Computed values

[PBE0] GeSi₂O₆ in C222, #21: calculated band gap E_g = 7.6 eV
[AM05] WMoO₆ in P4mm, #99, +2% biaxial strain in the (001) plane: calculated band gap E_g = 0.0 eV
[DFT-PBEsol] CsSnBrI₂ in P4/mmm, #123, on the lattice of CsGeBrI2: calculated band gap E_g = 0.0 eV [experiment: unstrained CsSnBrI2 (phase not stated): optical gap 1.37 eV (Tauc plot)]
[PBE0@PBE] AsSI in Pnma, #62, +2% biaxial strain in the (001) plane, other dimensions held: calculated band gap E_g = 2.7 eV
[HSE06+SOC] GeS in R3m, #160: calculated band gap E_g = 0.7 eV [experiment: GeS (orthorhombic layered, Pnma): band gap 1.69 eV (80 K, optical absorption)]
[DFT-PBE] HfN in P6₃/mmc, #194, +1.6% uniaxial strain along [0001], other dimensions held: calculated band gap E_g = 0.0 eV [experiment: unstrained HfN (Fm-3m): band gap 0 eV (a metal, no gap)]
[DFT-HSE06] In₃GaN₄ in P3m1, #156: calculated band gap E_g = 0.8 eV
[DFT-PBEsol] Na₃AsSe₄ in P-42₁c, #114: calculated band gap E_g = 0.4 eV
[PW91] BaSrF₂Cl₂ in Imma, #74, +1% uniaxial strain along [010]: calculated band gap E_g = 5.7 eV
[DFT-PBE] Ag5NCl2 in R-3m: calculated band gap E_g = 0.0 eV
[DFT (LDA)] beta-Si₃N₄ in P6₃/m, #176, +1% uniaxial strain along [0001]: calculated band gap E_g = 3.9 eV [experiment: unstrained Si3N4 (amorphous): band gap 5.0 eV (stoichiometric)]
[DFT-PBEsol] NiAuIn2 in P2/m, -1.5% biaxial strain in the (100) plane: calculated band gap E_g = 0.0 eV
[SCAN] Ru₂Co₂PdSi₁₀ in R3m, #160: calculated band gap E_g = 0.0 eV
[HSE06@PBE] ZnCdC₂O₆ in R-3, #148: calculated band gap E_g = 5.2 eV
[DFT-PBEsol] Sn₃C₂Ge in P3m1, #156, at 12 GPa: calculated band gap E_g = 0.0 eV
[GW (G0W0@PBEsol)] Hf₂ZrS₆ in R-3, #148, +2.25% biaxial strain in the (0001) plane: calculated band gap E_g = 1.7 eV